First-principles data

According to r2SCAN meta-GGA, Sc3PbC [Pm-3m] has a net spin moment of 0.00 μB per atom. At the r2SCAN meta-GGA level, B2 YMg [Pm-3m] shows a formation enthalpy of -0.11 eV atom⁻¹. Experimentally, it has a formation enthalpy of -25.2 kJ/mol, or -0.1306 eV/atom (powder). At the r2SCAN meta-GGA level, a (123)-oriented scheelite-type PWO surface [I41/a] shows a γ_surf of 0.35 J/m^2. At the AMSET without the carriers' screening of phonons (r²SCAN's bands fitted to HSE06's, with spin-orbit coupling) level, Cu2BeGeS4 [I-4] (temperature: 600, bands: hse06, carriers: electrons, doping: 19) shows an AMSET-predicted Seebeck coefficient α at 600 K for 10¹⁹ cm⁻³ electron doping of -351 μV K⁻¹, an n-type PF_max at 600 K calculated with AMSET of 11.0 μW/(cm K²), a (S²σ)_max along the best-performing axis (n-type, T = 600 K, AMSET) of 12.7 μW/(cm K²), a ratio of the maximum n-type power factor along the best axis to the worst-axis power factor at the same carrier concentration (AMSET, 600 K) of 1.7 and a maximum n-type thermoelectric figure of merit at 600 K for an assumed κL of 0.52. At the Boltzmann equation in r²SCAN level, LuBiO3 [R3c] shows a coherence fraction κC/(κP + κC) at 300 K from r2SCAN BTE calculations of 10.60 %, a ratio of κL in the most conductive direction to that in the least conductive at 300 K (Boltzmann transport, r²SCAN) of 1.01, a worst-direction phonon thermal conductivity kph at 300 K (Boltzmann transport, r2SCAN) of 3.47 W m-1 K-1, a ⟨Γ/ω⟩ (phonon BTE, r2SCAN, 300 K) of 4.10 % and a directionally averaged lattice contribution to the thermal conductivity at 300 K (DFT, r2SCAN) of 3.48 W m-1 K-1. At the r²SCAN+U+rVV10 level, FeIrBr6 [C2] shows a max. atomic moment of 3.98 Bohr magnetons, a saturation magnetisation μ_0M_s of 0.00 T and a lowest energy among non-FM spin configurations, referenced to FM of -6 meV per magnetic atom. According to fully quasi-harmonic phonons in HSE06 (with r²SCAN's k-mesh correction), Mg2GaPN4 [Pmn21] has an average linear thermal expansion coefficient at 300 K (HSE06, full QHA) of 4.3 ×10⁻⁶ K⁻¹. At the r²SCAN0 level, scheelite-type barium tungstate [I41/a] shows an electronic dielectric constant of 3.08, a lowest Γ-point optical vibrational wavenumber of 64 cm-1 and a highest phonon frequency at Γ with the non-analytical term correction of 979 cm-1. At the r²SCAN with independent particles and HSE06's gap, where absorption reaches 1 per μm level, monoclinic Y2MoO6 (remark: 0.58 eV above the gap) shows an optical absorption edge taken at α = 1 μm⁻¹ of 4.22 eV. At the AMSET without the carriers' screening of phonons (r²SCAN's bands fitted to HSE06's, with spin-orbit coupling) level, FeSbSe [P21/c] shows a relative contribution of polar optical phonons to electron scattering in the pure crystal at 600 K of 75 %, a ratio of the maximum n-type power factor along the best axis to the worst-axis power factor at the same carrier concentration (AMSET, 600 K) of 2.8, a (S²σ)_max along the best-performing axis (n-type, T = 600 K, AMSET) of 79.7 μW/(cm K²), a σ (AMSET, ne = 10¹⁹ cm⁻³, T = 600 K) of 12 S/cm and an electron mobility at n = 10¹⁹ cm⁻³ and 600 K (AMSET) of 8 cm²/(V s). According to DFT (PBEsol), a (0001)-oriented SrGeTeO6 surface [P312] has an IP of 4.43 eV. At the HSE06+D3 level, Ca4TiN4 [P-1] shows a net spin moment of 0.00 μB per atom. At the r²SCAN+rVV10 level, Cu2HgSiTe2Se2 [C2] shows a largest eigenvalue of κ_lat (r2SCAN, phonon BTE, T = 300 K) of 1.73 W m-1 K-1. At the r²SCAN+rVV10 level, CsMgAlF6 [Imma] shows a formation enthalpy of -3.80 eV atom⁻¹. At the r²SCAN+rVV10 level, BaCuScS3 [Cmcm] shows a formation enthalpy of -1.92 eV atom⁻¹. At the HSE06 hybrid DFT level, NaSi2N3 [Cmc21] shows a formation enthalpy of -1.10 eV atom⁻¹.